Simulation summary

Calculations on Br₄GePt (No. 2) with r²SCAN+rVV10 yield a volume of 31.3 Å3/atom.
With r²SCAN, we obtain for Cs₂H₆Si (No. 225) a volume of 17.2 Å3/atom.
With r²SCAN, we obtain for Cu₃Ge (No. 221) a volume of 12.4 Å3/atom.
Calculations on B₆Co₆CrMn₄V (No. 38) with r²SCAN yield a volume of 9.3 Å3/atom.
With r²SCAN+rVV10, we obtain for Mo₂O₅Sn (No. 47) a volume of 12.2 Å3/atom.
With r²SCAN, we obtain for IrNiPdRuYZn (No. 156) a volume of 15.8 Å3/atom.
With HSE, we obtain for O₆Pt₂Ti (No. 65) a volume of 10.6 Å3/atom.
Calculations on HfS₅Zn₃ (No. 62) (nonmagnetic calculation) with r²SCAN+rVV10 yield a volume of 20.1 Å3/atom.
Calculations on Ga₂LaO₆Y (No. 82) with r²SCAN+rVV10 yield a volume of 12.9 Å3/atom.
With HSE, we obtain for Al₂GaO₁₂V₃ (No. 5) a volume of 16.7 Å3/atom.
Calculations on Ga₂O₉Sn₃ (No. 167) (nonmagnetic calculation) with r²SCAN+rVV10 yield a volume of 11.0 Å3/atom.
In the lab, O3Ti2 (R-3c) shows a volume of 10.53 Å³/atom (diffraction). With r²SCAN+U, we obtain for O₃Ti₂ (No. 60) a volume of 10.4 Å3/atom.
With r²SCAN, we obtain for ScSe₂ (No. 12) a volume of 24.5 Å3/atom.
Calculations on GaHf₂O₄ (No. 31) with r²SCAN yield a volume of 13.5 Å3/atom.
Calculations on FeGa₂MnO₁₂Rh₄ (No. 187) with HSE yield a volume of 10.5 Å3/atom.
Calculations on Mo₃Te₅ (No. 194) with r²SCAN+rVV10 yield a volume of 24.6 Å3/atom.
Calculations on Fe₅Pd (No. 123) with r²SCAN yield a volume of 12.4 Å3/atom.
Calculations on NiAl2 (Fm-3m) with r²SCAN yield a volume of 14.9 Å3/atom.
With r²SCAN, we obtain for La₂NPSe₄ (No. 14) a volume of 26.2 Å3/atom.
Calculations on CoRu₂S₆ (No. 58) with r²SCAN+rVV10 yield a volume of 15.0 Å3/atom.
With r²SCAN+rVV10, we obtain for CO₂Ti₄ (No. 164) a volume of 10.8 Å3/atom.
With r²SCAN+rVV10, we obtain for Be₂MnSb (No. 129) a volume of 14.5 Å3/atom.
With r²SCAN, we obtain for Ga₂HfN₅Ta (No. 26) a volume of 12.2 Å3/atom.
Calculations on N₂TaTi (No. 166) with r²SCAN yield a volume of 10.1 Å3/atom.
Calculations on La₂O₅Sb (No. 71) with r²SCAN+rVV10 yield a volume of 15.7 Å3/atom.
Calculations on BrFeHO (No. 12) with r²SCAN+U+rVV10 yield a volume of 14.7 Å3/atom.
Calculations on BiCl₅Sn (No. 14) with r²SCAN+rVV10 yield a volume of 26.2 Å3/atom.
Calculations on Au₃P₂Y (No. 8) with r²SCAN+rVV10 yield a volume of 21.3 Å3/atom.
Calculations on NiScSe (P4/nmm) with r²SCAN+rVV10 yield a volume of 17.5 Å3/atom.
Calculations on SrBeO2 (P3121) with r²SCAN yield a volume of 11.9 Å3/atom.
With r²SCAN, we obtain for Nb₅Si₂ (No. 127) a volume of 16.7 Å3/atom.
With r²SCAN+rVV10, we obtain for MnSi2 (I4/mmm) a volume of 11.6 Å3/atom.